First-principles data

Formula & Symmetry & Case & Functional & Remark & Result & experiment \\
\hline
Al$_3$Ni & Pmmm & -0.8% biaxial strain parallel to (001) & EAM (force field) & without LO-TO splitting & top optical phonon 364 cm-1 & - \\
Ga$_2$CuPS$_2$ & I-4m2 & +1.5% uniaxial strain parallel to [001] & revTPSS & - & theoretical smallest direct gap 0.545 eV & - \\
PbSi$_4$ & Imm2 & - & PET-OMAD-S (machine-learned potential) & - & energy of formation 0.23 eV/atom & - \\
Mn$_4$C$_2$PSe & P-6m2 & - & MACE-MPA-0 (machine-learned potential) & - & elastic constant C44 45.37 GPa; Poisson's ratio (Hill average) 0.282; longitudinal speed of sound in a polycrystal 4.734 km/s; transverse speed of sound in a polycrystal 2.607 km/s; elastic Debye temperature 388.6 K & - \\
Ti3Si5C8 & P3m1 & -2% biaxial strain in the (11-20) plane & HSE06 & - & strain normal to the (11-20) plane 1.268 % & - \\
Mg$_2$CsI$_5$ & C2 & - & HSE06 & - & theoretical smallest direct gap 4.600 eV & - \\
Rh3Ni2Cu & P3m1 & - & TM & - & net moment 0.44 μB/atom & - \\
SnCdCa & P6$_3$/mmc & - & r²SCAN & - & theoretical band gap 0.00 eV & - \\
InBiCu$_2$Se$_4$ & I-42m & - & PBEsol & - & hole mass (harmonic mean over directions) 1.338 m_e; median energy of the optical transitions 2.696 eV & - \\
CoIr$_2$Y$_2$ & Immm & - & PBEsol & - & density of states within about 0.2 eV of the Fermi level 1.083 states/eV per atom; spin polarisation near the Fermi level -43.36 %; largest spin moment on one atom 1.132 μB; orbital moment of the most magnetic element 0.108 μB & - \\
TiMg$_6$O$_8$ & Fm-3m & - & HSE06 & without LO-TO splitting & top optical phonon 685 cm-1 & - \\
Mg3SnSi2O8 & C2/m & - & HSE06 & - & theoretical smallest direct gap 3.545 eV & - \\
InHg$_2$CuS$_4$ & Cm & - & HSE06 & - & theoretical smallest direct gap 0.683 eV & - \\
CdSrRb$_2$Sb$_2$ & P-4m2 & - & HSE06 & - & volume 39.4 Å³/atom & - \\
AlSn$_5$Co$_6$ & Cmmm & opposite spins on successive (001) layers & PBEsol & - & net moment 0.00 μB/atom & - \\
AlZr$_3$Te & Cmcm & - & r²SCAN+SOC & - & volume 24.5 Å³/atom & - \\
bismuthinite (Bi$_2$S$_3$) & Pnma & -3% uniaxial strain parallel to [001] & rev-vdW-DF2 & - & volume 24.6 Å³/atom & unstrained Bi2S3 (Pnma): volume 25.35 Å³/atom (diffraction) \\
FePb4 & P4/mcc & - & HSE06 & doubtful & volume 27.4 Å³/atom & - \\
Lu$_2$Si$_2$S$_7$ & C2/m & - & B3PW91 & - & theoretical band gap 2.95 eV & - \\
B$_5$P$_2$As$_2$Sb & R3m & - & PET-OMAD-S (machine-learned potential) & without LO-TO splitting & top optical phonon 775 cm-1 & - \\
Ge$_3$SeTe$_2$ & Pmmn & +2% biaxial strain parallel to (100) & HSE06 & - & theoretical smallest direct gap 0.872 eV; energy relative to the unstrained cell 3.276 meV/atom; mean in-plane stress, positive in tension 1.059 GPa & - \\
Mo$_2$Ba$_2$CO$_5$ & P4/mmm & - & HSE06 & - & elastic constant C33 304.6 GPa; elastic constant C44 110.7 GPa; Poisson's ratio (Hill average) 0.243; longitudinal speed of sound in a polycrystal 6.995 km/s; transverse speed of sound in a polycrystal 4.076 km/s; elastic Debye temperature 569.4 K & - \\
SeO$_3$ & Cmcm & pressure: 2 GPa & HSE06+D3 & doubtful & hole mass (harmonic mean over directions) 2.757 m_e & - \\
Mn2OsSi & F-43m & on the lattice of Mn2FeSi & PBEsol+DMFT & - & largest lasting moment of a d shell in the paramagnet 2.223 μB; largest instantaneous moment of a d shell 2.656 μB & - \\
RuCo$_3$Eu$_2$Si$_4$ & C222 & - & PBEsol & - & lattice constant a 5.572 Å; lattice constant b 9.870 Å; lattice constant c 5.574 Å; density 7.520 g/cm³; mean distance to the nearest neighbour 2.421 Å; shortest distance from Ru to its first shell of neighbours 2.325 Å & - \\
HfAl$_2$MgO$_6$ & R3 & - & SevenNet-l3i5 (machine-learned potential) & - & lowest optical phonon at the zone centre (negative if imaginary) 189.2 cm⁻¹ & - \\
SnMgN$_2$ & Cm & - & PBEsol & - & mean electron mass 0.11 m_e & - \\
AlAs$_4$GaIn$_2$ & P3m1 & - & PBEsol+D3(BJ) & doubtful: it includes the strain energy of another functional's geometry & energy of formation -0.19 eV/atom & - \\
Cs2NiF5 & P4/mmm & - & PBEsol & - & energy of formation -2.32 eV/atom & - \\
Co$_6$NbV & P-6m2 & - & PBEsol & - & density 9.404 g/cm³; mean distance to the nearest neighbour 2.436 Å; lattice constant a 5.017 Å; lattice constant c 4.029 Å; mean distance from the Nb site to its 12 nearest neighbours 2.518 Å & - \\
CrNa$_3$Br$_6$ & P-31c & at the lattice parameters of Na$_3$CrCl$_6$ & PBEsol & - & net moment 0.30 μB/atom & - \\
Cu$_2$Ag$_2$Co$_3$ & I4mm & - & r²SCAN & - & lattice constant a 2.691 Å; lattice constant c 25.20 Å; density 9.456 g/cm³; mean distance to the nearest neighbour 2.517 Å & - \\